Sc(OH)Br2·5H2O (P-1): theory against experiment

Volume: calculated: r2SCAN+rVV10 11.25 Å³/atom | measured: 11.71 Å³/atom (293 K, diffraction)